DFT results

With HSE06@PBE, we obtain for a sheet of Sn2Ge2SSe3 (Pm) (1 layer) a computed E_g of 1.18 eV.

Calculations on Hg3 Mg3 S5 Se1 (P31m) with LDA yield a computed E_g of 0.47 eV.

Calculations on ordered Si2.5Ge0.5C (I-42m) with PBEsol yield a computed E_g of 0.00 eV.

With PBE, we obtain for the (11-20) surface plane of As1 B1 In1 N1 (R3m) (6.9 Å thin film) a computed E_g of 0.31 eV.

With PBE, we obtain for a sheet of SbNbS4 (P2/m) (1 layer) a computed E_g of 0.00 eV.

With WC, we obtain for the (001) surface plane of bcc K (10.4 Å thin film) a computed E_g of 0.00 eV. Experiment gives bulk K (Im-3m) a band gap of 0 eV (a metal, no gap).

Calculations on GaAlN2 (Pmn21) with PBE yield a computed E_g of 2.77 eV.

Calculations on As3 Co4 S4 Sb1 (R3) with PBE yield a computed E_g of 0.70 eV.

Calculations on güggenite (MgCu2O3) with PW91 yield a computed E_g of 0.00 eV. In the lab, it shows a band gap of 1.0 eV.

With vdW-DF2, we obtain for ordered W0.5Mo0.5O3 (Amm2) (remark: doubtful: the gap is so narrow that the bands may be crossed or inverted) a computed E_g of 0.05 eV.

Calculations on Au3 Nb1 S2 Se2 (Cmm2) with GW (G₀W₀@PBE) yield a computed E_g of 0.91 eV.

With HSE06@PBE, we obtain for As3 Cd2 I1 (C2/c) a computed E_g of 1.37 eV.

With PBEsol, we obtain for Li5ReO6 (C2/m) a computed E_g of 2.17 eV.

Calculations on Cu2CdSnTe4 (Fmm2) with HSE06 yield a computed E_g of 0.64 eV.

Calculations on VW2Si4Ge2 (Cm) with PBEsol yield a computed E_g of 0.00 eV.

With PBEsol, we obtain for a (100) slab of O4 P1 Y1 (≈10 Å thick, O → Se substitution at the outermost O sites) a computed E_g of 1.86 eV.

With HSE06@PBE, we obtain for the (11-20) surface of anti-CdCl2-type Cs2O (R-3m) (8.3 Å film) a computed E_g of 2.02 eV. As measured, bulk Cs2O (R-3m) has a band gap of 2.0 eV.

With optB86b-vdW, we obtain for a (11-20) slab of B2 Nb1 (≈9 Å thick, Nb → Ta substitution at the outermost Nb sites) a computed E_g of 0.00 eV.

With PBE, we obtain for O2 S1 Zn3 (Imm2) a computed E_g of 0.48 eV.

Calculations on a nanosheet of B1 N1 (Fmm2) (1 monolayer) with HSE06@PBE yield a computed E_g of 5.64 eV. In the lab, B1 N1 (hexagonal, P63/mmc) shows a band gap of 5.9 eV (monolayer, 298 K, approximate value).

Calculations on the (100) surface of OsRuAl4 (C2/m) (8.4 Å film) with HSE06 yield a computed E_g of 0.00 eV.

With r2SCAN, we obtain for the (10-10) surface of NaLaTe2 (R-3m) (4.0 Å film) a computed E_g of 0.95 eV.

Calculations on double perovskite Sr2AlTaO6 (Fm-3m) with RPBE yield a computed E_g of 3.66 eV.

Calculations on the (11-20) surface plane of B2 N1 P1 (R3m) (8.7 Å thin film) with vdW-DF-cx yield a computed E_g of 0.20 eV.